rev-vdW-DF2 gives NbPt$_{2}$ in Immm a cell volume per atom of 16.0 Å3/atom. Experiment gives it a volume of 15.60 Å³/atom (diffraction).
DFT (r2SCAN) predicts that Y$_{3}$C in R-3c has a density ρ of 4.599 g/cc, an average nearest-neighbor distance of 2.512 Å, a length of lattice vector a of 6.281 Å, a unit-cell edge length c of 17.68 Å and a mean distance between the carbon site and the 6 closest atoms of 2.512 Å.
MACE-MPA-0 (machine-learned potential) predicts that Au$_{2}$AgZn in P4/mmm has a lowest optical phonon frequency at Γ (imaginary shown as negative) of 56.02 cm-1.
DFT (PBEsol) predicts that Pb$_{3}$Hg$_{2}$Se$_{5}$ in R3m has an average electron effective mass of 0.13 m₀.
hybrid DFT (HSE06) gives KCuC$_{2}$ in P4/mmm (remark: without LO-TO splitting) an ω$_{max}$(Γ) of 2037 cm-1. In experiments on KCuC2 (P42/mmc), the highest zone-centre phonon is 1959 cm⁻¹ (powder, Raman).
RPA@r2SCAN gives Na2ScO6I in R-3 a ΔE$_{f}$ of -1.85 eV per atom.
DFT (r2SCAN) gives Ca$_{2}$La$_{4}$Sn$_{2}$CN in I4/mmm a length of lattice vector a of 7.300 Å, a unit-cell edge length c of 9.979 Å, a density ρ of 5.616 g/cc and an average nearest-neighbor distance of 2.743 Å.
DFT (r2SCAN) gives HfMo in Cmme a DOS near E$_{F}$ (about ±0.2 eV) of 0.978 states/eV per atom and an avg. Fermi velocity v$_{F}$ of 3.929 10⁵ m/s.